Simulation summary

| Compound | Symmetry | Case | measured | Theory | Remark | Result |
|---|---|---|---|---|---|---|
| Cu₆SnO₈ | Fm-3m, No. 225 | under 1.5 GPa | - | DFT-PBEsol | - | electronic density of states near the Fermi level (within about 0.4 eV) 0.434 states/eV per atom |
| BaGe3O4 | P-62c | +2.4% biaxial strain in the (10-10) plane, other dimensions held | - | GW (G0W0@HSE06) | - | calculated Eg 3.83 eV |
| elemental sulfur | P3₂21, No. 154 | under biaxial strain of +3% in the (11-20) plane | - | GW (G0W0@r2SCAN) | - | calculated minimum direct band gap 3.921 eV |
| Pt₃Pd₂In | Fddd, No. 70 | under 7.5 GPa | - | DFT (r2SCAN) | - | electronic density of states near the Fermi level (within about 0.4 eV) 0.766 states/eV per atom |
| CeAuOS | Cmme | - | - | DFT-PBEsol | - | spin polarisation near the Fermi level 77.55 %; largest on-site spin moment 0.728 μ_B |
| triiron boride | I-42m, No. 121 | - | - | DFT-PBEsol | - | electronic density of states near the Fermi level (within about 0.4 eV) 0.913 states/eV per atom; spin polarisation near the Fermi level 2.03 %; largest on-site spin moment 1.837 μ_B |
| Bi₂ScS₄Cl | C2/m, No. 12 | - | - | PET-OMAD-S (machine-learned potential) | - | average volume per atom 22.2 A^3/atom |
| As₇PS₁₂ | Pm, No. 6 | - | - | HSE06+D3 | - | average volume per atom 21.8 A^3/atom |
| tellurium | P3₁21, No. 152 | +3.6% shear deformation between [11-20] and [1-100] | unstrained Te (P3121): band gap 0.33 eV (298 K) | hybrid DFT (HSE06) | - | calculated Eg 0.93 eV |
| W₂Mo₂SSe₇ | P3m1, No. 156 | under biaxial strain of +1% in the (0001) plane | - | rev-vdW-DF2 | - | hole effective mass (harmonic mean over directions) 1.088 m_0; ΔE vs. the undeformed cell 2.661 meV atom⁻¹; half-trace of the in-plane stress tensor (compression negative) 2.183 GPa |
| LaScCu₂O₄ | P-3m1, No. 164 | - | - | GAM | - | average volume per atom 16.3 A^3/atom |
| Rb₂TiWN₄ | I-4, No. 82 | - | - | DFT (r2SCAN) | - | average volume per atom 18.6 A^3/atom |
| N-diniobium pentoxide | - | +2% biaxial strain in (001), no Poisson relaxation | - | CHGNet 0.3.0 (machine-learned potential) | - | ΔE vs. the undeformed cell 12.63 meV atom⁻¹; half-trace of the in-plane stress tensor (compression negative) 6.565 GPa |
| La₂Hf₂O₅Se₂ | I4/mmm, No. 139 | under biaxial strain of +0.75% in the (001) plane | - | HSE03 | - | calculated Eg 2.67 eV |
| elemental nitrogen | Immm, No. 71 | under 1.5 GPa | - | r2SCAN+D3(BJ) | doubtful: two programs disagree under rev-vdW-DF2 | electron effective mass m* 1.59 m_0 |
| LTO La₂NiO₄ | - | - | ordered moment 1.7 μB (for Ni, roughly, by neutron diffraction) | DFT (LDA) | - | electronic density of states near the Fermi level (within about 0.4 eV) 0.285 states/eV per atom; spin polarisation near the Fermi level -42.64 %; largest on-site spin moment 0.429 μ_B |
| C₈H₈I₄ | P2₁/c, No. 14 | - | - | r2SCAN+D3(BJ) | - | hole effective mass (harmonic mean over directions) 1.257 m_0 |
| NiAl2 | C2/m | - | - | DFT (LDA) | - | average volume per atom 13.0 A^3/atom |
| ZnInPTe | R3m, No. 160 | - | - | DFT (r2SCAN) | - | hole effective mass (harmonic mean over directions) 0.194 m_0 |
| Ca₂AuO₂I | R-3m, No. 166 | under biaxial strain of +0.75% in the (10-10) plane | - | DFT-PBEsol | - | average volume per atom 21.1 A^3/atom |
| Ag₂InSbSe₄ | I-4m2, No. 119 | +1% biaxial strain in (001), no Poisson relaxation | - | DFT (r2SCAN) | - | mean nearest-neighbour distance 2.830 Å; shortest Ag–neighbor distance in the first coordination shell 2.856 Å; longest Ag–neighbour distance in the first coordination sphere 2.990 Å |
| trilithium nitride | P6/mmm, No. 191 | under biaxial strain of -2% in the (0001) plane | unstrained Li3N (P6/mmm): refractive index 2.12 (at 589 nm, only one index listed) | DFT (r2SCAN) | - | lowest zone-center optical phonon frequency (negative if imaginary) -90.54 cm-1; ε∞ (isotropic average) 5.121; directionally averaged long-wavelength refractive index 2.263 |
| Rb2MnF6 | P63mc | spins ferromagnetic | - | hybrid DFT (HSE06) | - | largest on-site spin moment 2.890 μ_B |
| MnPt2Al4 | R-3m | - | - | DFT (LDA) | - | average volume per atom 14.4 A^3/atom |
| Nb4CN3 | Cmmm | - | - | PET-MAD-S 1.6 (machine-learned potential) | without LO-TO splitting | highest phonon wavenumber at q = 0 (without LO–TO splitting) 718 cm-1 |
| MnFe₅CoGe | P2/m, No. 10 | +3% biaxial strain in (100), no Poisson relaxation | - | SevenNet-0 (machine-learned potential) | - | ΔE vs. the undeformed cell 23.67 meV atom⁻¹; half-trace of the in-plane stress tensor (compression negative) 10.09 GPa |
| CaAg2Ge2 | I4/mmm | +4.5% biaxial strain in the (001) plane, other dimensions held | - | DFT-PBEsol | - | calculated Eg 0.00 eV |
| C₉H₈BrNO₂ | P-1, No. 2 | under 4 GPa | - | r2SCAN+D3(BJ) | doubtful: the cell isn't fully relaxed | electron effective mass m* 4.66 m_0 |
| Ga₄Al₄P₅As₃ | P3m1, No. 156 | - | - | DFT-PBEsol | - | average volume per atom 21.2 A^3/atom |
| hexagonal WC | P-6m2 | - | volume 10.32 Å³/atom (diffraction) | WC | - | average volume per atom 10.3 A^3/atom |
| Rb₂MgH₄ | I4/mmm, No. 139 | - | - | DFT (r2SCAN) | - | formation energy per atom -0.33 eV per atom |
| AgAlSiTe₂Se₂ | C2, No. 5 | C2 ordered phase, 100% dissimilar pairs | - | DFT (r2SCAN) | - | average volume per atom 28.0 A^3/atom |